First-principles data

| crystal | space group | case | functional | remark | result | lab value |
|---|---|---|---|---|---|---|
| FeYF$_6$ | - | nanosheet | PBEsol+DMFT | - | largest lasting moment of a d shell in the paramagnet 4.808 μB; largest instantaneous moment of a d shell 4.825 μB | - |
| (11$\bar{2}$0) rhombohedral HgK$_2$Cs$_2$Sb$_2$ surface | #166 | 9.1 Å film | TM | - | electron affinity 2.31 eV | - |
| (100) monoclinic SnHfSe$_2$Te$_2$ surface | #12 | 12.4 Å film | r2SCAN-L | - | work function 5.52 eV | - |
| (100) orthorhombic rubidium bisulfide surface | #63 | 7.3 Å film | MS1 | - | calculated smallest direct gap 3.433 eV | - |
| orthorhombic caesium peroxide | #64 | - | DFT-r2SCAN | - | volume 26.3 Å³/atom | CsO (Immm): volume 26.11 Å³/atom (diffraction) |
| tetragonal Ir$_4$Fe$_3$Cr | #139 | - | DFT-PBEsol | doubtful; without LO-TO splitting | highest zone-center phonon frequency 298 cm-1 | - |
| tetragonal Co$_3$Al$_3$Pt$_2$Ir$_4$ | #139 | - | DFT-r2SCAN | doubtful: it relaxed to a cell whose proportions differ from the given one's by over 8% | energy of mixing from Ir2PtAl3 and Ir2PtCo3 in the P4/mmm structure 17.08 meV/atom; Poisson's ratio (Hill average) 0.364; longitudinal speed of sound in a polycrystal 4.740 km/s; transverse speed of sound in a polycrystal 2.189 km/s; elastic Debye temperature 308.4 K | - |
| tetragonal Hf$_3$Te$_2$ | #139 | Gd-for-Hf substitution (10-fold site), 1 in 15 | rVV10 | - | lattice constant a 3.738 Å; lattice constant c 18.59 Å; mean distance from the doped site to its 10 nearest neighbours 3.181 Å; change in volume per atom 1.331 % | - |
| (100) orthorhombic MoZrSi surface | #62 | 13.9 Å film | DFT-PBEsol | - | surface energy 3.10 J/m2 | - |
| rhombohedral BiCaO$_3$ | #146 | - | DFT-PBEsol | - | bulk modulus 98 GPa | - |
| (11$\bar{2}$0) rhombohedral InCdSbS surface | #160 | 6.6 Å film | r2SCAN+SOC | - | electron affinity 3.89 eV | - |
| (11$\bar{2}$0) hexagonal palladium monosulfide surface | #194 | 9.0 Å film | DFT-PBEsol | - | work function 5.17 eV | - |
| monoclinic Zn$_7$Co$_5$Ca | #5 | - | DFT (LDA) | - | density of states within about 0.4 eV of the Fermi level 0.769 states/eV per atom; spin polarisation near the Fermi level -46.86 %; largest spin moment on one atom 1.457 μB | - |
| (110) monoclinic SnCuBa surface | #12 | 12.4 Å film | DFT-HSE06 | - | calculated band gap 0.00 eV | - |
| AuSb2S2 | P21/m | - | rVV10 | - | density of states within about 0.2 eV of the Fermi level 0.217 states/eV per atom; shear modulus (Hill average) 17.87 GPa; Young's modulus (Hill average) 46.33 GPa; Poisson's ratio (Hill average) 0.296 | - |
| trigonal ordered Hf$_{0.6}$Ti$_{0.4}$Se$_2$ | #164 | neutral Hf vacancy (site 1 of 2), 45-atom cell, from the pure elements | HSE06+D3(BJ) | doubtful: it includes the strain energy of another functional's geometry | formation energy 9.22 eV | - |
| scheelite-type SrMoO4 | I41/a | As substituting for Mo, 1 in 4 | DFT-PBEsol | doubtful: two programs disagree under PBEsol | substitution energy 5.37 eV | - |
| Pt2SnBi | P-6m2 | (11-20) surface, 8.5 Å film | AM05 | doubtful: it includes the strain energy of another functional's geometry | surface energy 0.99 J/m2 | - |
| trigonal Mo$_2$Ta$_2$CN$_3$ | #156 | W-for-Mo substitution (next to 3 C and 3 N), 12.5% W | DFT-r2SCAN | doubtful: the cells may differ in a second way, such as a distortion that only some of them made, so their differences needn't come from the stated change | lattice constant a 2.912 Å; lattice constant c 11.53 Å; mean distance from the doped site to its 6 nearest neighbours 2.209 Å; change in volume per atom 0.153 % | - |
| tetragonal InAg$_5$Sr | #119 | - | SevenNet-0 (machine-learned potential) | - | shear modulus (Hill average) 16.23 GPa; Young's modulus (Hill average) 44.72 GPa; elastic constant C11 78.28 GPa; elastic constant C12 52.85 GPa; elastic constant C13 44.39 GPa; elastic constant C33 110.5 GPa | - |
| orthorhombic BiTiHf | #62 | - | rev-vdW-DF2 | - | calculated band gap 0.00 eV | - |
| (0001) trigonal In$_3$Rh$_2$ surface | #164 | 16.4 Å film | r2SCAN+SOC | - | density of states within about 0.2 eV of the Fermi level 0.485 states/eV per atom | - |
| HfZrSn2S8 | I-4m2 | neutral Sn vacancy (site 1 of 2), 24-atom cell | DD-r2SCANH | - | calculated widest gap near the Fermi level 0.990 eV; calculated gap between filled and empty levels 0.990 eV | - |
| chalcopyrite copper aluminium ditelluride | - | Be-for-Al substitution, 1 in 8 | SevenNet-0 (machine-learned potential) | - | substitution energy 0.38 eV | - |